DFT results

Formula, Space group, Theory, Shear modulus [GPa], Young's modulus [GPa], Poisson ratio, Density [g/cm³], Hydrostatic bulk modulus [GPa], Universal anisotropy index, measured
Y2PdCu3, Pmm2, r2SCAN meta-GGA, 20.5, 57.3, 0.40, 7.03, 88.5, 0.96, -
Sc₂NiPt, Fm3̄m, r2SCAN meta-GGA, 45.9, 124, 0.35, 8.53, 135, 0.17, -
Ta₄WRu₃, I4/mmm, r2SCAN meta-GGA, 103, 273, 0.33, 15.8, 267, 0.04, -
LaAgAl₂Si, I4mm, r2SCAN meta-GGA, 44.3, 114, 0.28, 5.42, 88.0, 0.79, -
La₆GeAs₂Te₃, C2/m, r2SCAN+rVV10, 36.1, 91.2, 0.26, 6.26, 63.7, 1.6, -
Sr₃Ga₃Ge₂SbO₁₄, P321, r2SCAN meta-GGA, 46.7, 122, 0.31, 5.13, 106, 0.23, -
4H-zinc selenide, P6₃mc, r2SCAN meta-GGA, 29.9, 77.7, 0.30, 5.27, 65.0, 0.19, "ZnSe (F-43m): shear modulus = 28.9 GPa (polycrystal, ultrasonic pulse-echo overlap), Young's modulus = 71 GPa (polycrystal), Poisson's ratio = 0.28 (polycrystal, CVD), density = 5.27 g/cm³ (Irtran 4); ZnSe (zincblende, F-43m): bulk modulus = 62.4 GPa"
CaRu₂P₂, I4/mmm, r2SCAN meta-GGA, 81.8, 194, 0.19, 6.24, 83.1, 1.6, -